* Mo2Ru3 [R-3m], -1% biaxial strain in the (10-10) plane: GGA-PBE strain normal to the (10-10) plane 0.906 %
* HfPbPBr, 2D slab: DFT-LDA work function 4.30 eV
* Hf3Al3C5 [P63/mmc]: SevenNet-l3i5 (machine-learned potential) volume 12.0 Å³ per atom
* α-cesium chloride, P = 1 GPa: GGA-PBEsol (remark: without LO-TO splitting) highest zone-center phonon 108 cm⁻¹; vs measured: CsCl (Pm-3m): highest zone-centre phonon = 101 cm⁻¹ (film, far-infrared transmission)
* ordered Sn₀.₅Ge₀.₅O₂ [I4̄m2, #119], uniaxial strain ε = -1.2% along [001]: GGA-PBE energy relative to the unstrained cell 0.845 meV/atom, uniaxial stress, positive in tension -1.689 GPa
* rocksalt zinc telluride: DFT-LDA density of states within about 0.2 eV of the Fermi level 0.488 states/eV per atom, mean Fermi velocity 6.913 10⁵ m/s
* lanthanum aluminum oxide (LaAlO₃) [I4/mcm, #140]: GGA-PBEsol lowest optical phonon at the zone centre (negative if imaginary) -27.62 cm⁻¹, mean electronic relative permittivity 4.762, long-wavelength refractive index (mean over directions) 2.182, birefringence (extraordinary less ordinary index) 0.033; vs measured: LaAlO3 (phase not stated): electronic permittivity = 4, refractive index = 4.98 (at 299792 nm, at 1 THz)
* orthorhombic cesium lead tribromide: GGA-PBEsol computed band gap 2.76 eV
* ordered Zn₀.₂₅Mg₀.₇₅ [P6₃/mmc, #194]: SevenNet-l3i5 (machine-learned potential) volume 20.3 Å³ per atom
* CoCuAl₂ [P4/mmm, #123], uniaxial strain ε = -3% along [001]: GGA-PBE mean transverse strain 1.234 %
* CoNiSi₄ [P4/mmm, #123], uniaxial strain ε = -0.75% along [001]: GFN1-xTB (tight binding) volume 14.1 Å³ per atom
* Mg₂Hg₂STe₃ [Pmm2, #25]: r²SCAN density 5.649 g/cm³, mean distance to the nearest neighbour 2.655 Å, lattice constant a 4.525 Å, lattice constant b 9.066 Å, lattice constant c 6.195 Å, mean distance from the Hg site to its 4 nearest neighbours 2.787 Å
* iron sesquioxide (Fe₂O₃) [R3̄c, #167], biaxially strained by -4.5% in the (0001) plane: PBE+U density of states within about 0.2 eV of the Fermi level 0.617 states/eV per atom, spin polarisation near the Fermi level -21.21 %, largest spin moment on one atom 2.566 μB; vs measured: unstrained Fe2O3 (hematite, R-3c): ordered moment = 4.9 μB (for Fe, bulk)
* ordered Mg₀.₂₅Zn₀.₇₅O [Pmm2, #25]: LDA (VWN) computed smallest direct gap 1.123 eV; vs measured: Mg0.25Zn0.75O (alloy, wurtzite, P63mc): band gap = 3.8 eV (film, 300 K, optical absorption)
* Co5Ge2Si3 [P4/mmm]: GGA-PBE (remark: doubtful) formation energy -0.26 eV per atom
* InGaAlSb3 [Cm], started as Cm (form 2): DFT-LDA volume 29.8 Å³ per atom
* Sr₂HfZrN₄ [C2/m, #12], uniaxial strain ε = +3% along [100]: HSE06@PBE computed smallest direct gap 1.580 eV
* ZrPtS₂Se₂, 2D slab: r²SCAN computed smallest direct gap 1.101 eV
* Cs2NaInF6 [Fm-3m]: PET-OMAD-S (machine-learned potential) volume 17.5 Å³ per atom; vs measured: volume = 17.65 Å³/atom (diffraction)
* theta-aluminium oxide, uniaxial strain ε = -0.8% along [010]: PET-OMat-S (machine-learned potential) volume 9.6 Å³ per atom; vs measured: unstrained Al2O3 (C2/m): volume = 9.37 Å³/atom (diffraction)
* anti-CdI2-type tantalum hemicarbide: WC (remark: doubtful) mean Fermi velocity 4.016 10⁵ m/s
* Mg₂TiSiO₆ [R3, #146]: r²SCAN electron effective mass 2.43 electron masses
* Mn2FePd [P4/mmm]: GGA-PBEsol formation energy 0.08 eV per atom
* TiGeSi [P2, #3], P = 12 GPa: GGA-PBE density of states within about 0.4 eV of the Fermi level 0.347 states/eV per atom